germanium monosulfide, 2D sheet by r2SCAN → VBM depth below vacuum 4.79 eV
Hf₂ZrS₆ [P-31m, No. 162], 2D sheet, N = 4 layers by PBE → VBM depth below vacuum 6.31 eV
cobalt disilicide [R-3m, No. 166], substitutional Fe on the Co site, 1-in-8 doping, with -2.25% equibiaxial strain parallel to (111) by LDA (remark: doubtful: it includes the strain energy of another functional's geometry) → energy of substitution 0.56 eV
Mo3InTe3 [P63/m] by PET-OMAD-S (machine-learned potential) → elastic constant C44 25.02 GPa, ν_H 0.241, longitudinal wave speed c_L in a polycrystal 3.011 km s⁻¹, isotropic aggregate V_S 1.760 km s⁻¹, θ_D from elastic constants 199.6 K
Ga2AlN3 [Cmc21], neutral Al-on-Ga antisite (site 2 of 2), 24-atom cell by PBEsol → average nearest-neighbor outward relaxation at the defect site -0.042 angstrom, largest displacement of a host atom 0.048 angstrom
rock-salt potassium chloride [Fm-3m, No. 225], (110) slab, film thickness 8.8 Å by r2SCAN → VBM depth below vacuum 6.09 eV; vs experiment: KCl (Fm-3m): ionisation energy = 8.6 eV (slow-electron absorption)
KHgAs [P6₃/mmc, No. 194], (11-20) slab, film thickness 6.8 Å by r2SCAN → E_surf 0.40 J m-2
AgAl4 [C2/m], (100) surface, 12.3 Å film by PBEsol → D(E) averaged from about 0.2 eV below to about 0.2 eV above E_F 0.426 states/eV per atom
LiZnSb [F-43m] by r2SCAN → bulk modulus B 47 GPa
Hf₂CN [P2/m, No. 10], substitutional H on the N site (site 1 of 2), site fraction 1/6 by PBEsol → D(E) averaged from about 0.4 eV below to about 0.4 eV above E_F 0.225 states/eV per atom
MoSTe [Cm, No. 8], 2D sheet, N = 2 layers by MACE-MPA-0+D3(BJ) (machine-learned potential) → cleavage energy 0.53 J m-2
GeBiInTe₄ [R3m, No. 160], 2D sheet, 1-layer by PET-OMAD-S (machine-learned potential) (remark: doubtful: it includes the strain energy of another functional's geometry) → ΔH_f -0.17 eV atom⁻¹
Td-tungsten ditelluride, 2D sheet, 1-layer by LDA → E_vac − E_F 4.63 eV; vs experiment: WTe2 (Pmn21): work function = 4.9 eV ((001) face, laser ARPES)
TaMoS₂Se₂ [P3m1, No. 156], neutral Mo vacancy, vs. pure elements, 24 atoms/cell by LDA (remark: doubtful: it includes the strain energy of another functional's geometry) → ΔE_f 5.85 eV
W₄GaS₈ [F-43m, No. 216], (001) slab, film thickness 4.9 Å by PBEsol (remark: doubtful: it includes the strain energy of another functional's geometry) → E_surf 0.69 J m-2
SnGeO4 [P-421m], Ag substituting for Sn, 1 in 4 by WC (remark: doubtful) → M_tot per cell 0.500 μ_B, largest atomic spin magnetic moment 0.169 μ_B